DFT results

Formula, Space group, Case, Method, Remark, Result, measured
B3 BeS, -, under 6 GPa pressure, PBEsol, -, elastic constant C44 89.94 GPa; polycrystalline Poisson's ratio ν (Hill average) 0.254; polycrystalline longitudinal elastic wave velocity v_l 9.153 km/s; transverse wave speed c_T in a polycrystalline solid 5.253 km/s; Debye temperature Θ_D from the average sound velocity 731.7 K, -
Li8TeO3, #221, -, PBEsol, -, conduction-band effective mass 0.54 m₀, -
ZrTaGe2, #123, -, PBEsol, -, ρ(300 K) 48.5 μΩ-cm, -
EuGe2-type CaSi2, #164, -, r²SCAN, -, volume 21.4 Å3/atom, volume = 22.25 Å³/atom (diffraction)
ordered K0.5Li0.5, #221, -, WC, doubtful: it includes the strain energy of another functional's geometry, mixing energy relative to K and Li in the Im-3m structure 162.9 meV/atom, -
In2AlN3, #156, constrained to the Ga2AlN3 lattice, rSCAN, -, calculated E_gap 1.21 eV, -
Li4Zn4As3P, #215, -, HSE06, -, calculated E_gap 1.60 eV, -
AlBP2, R3m, -0.8% uniaxial strain along [0001], HSE06@PBE, -, calculated E_gap 1.24 eV, -
TaZrC2, #141, -, PET-MAD-S 1.6 (machine-learned potential), -, volume 12.0 Å3/atom, -
zinc-blende BP, #216, under 8 GPa pressure, LDA, -, calculated minimum vertical band gap 3.522 eV, "BP (F-43m): smallest direct gap = 4.25 eV (film, photo- and electroreflectance)"
Pt, -, under 20 GPa pressure, r²SCAN, -, volume 14.4 Å3/atom, Pt (Fm-3m) at ambient pressure: volume = 15.08 Å³/atom (diffraction)
TiTaCu2, #187, -, PBEsol, -, B_0 150 GPa, -